How well do first-principles methods describe C7H10Al3FNO12P3 (P-1)?

Volume
- calculated, r²SCAN+rVV10: 10.41 Å³/atom
- experiment: 10.44 Å³/atom (150 K, diffraction)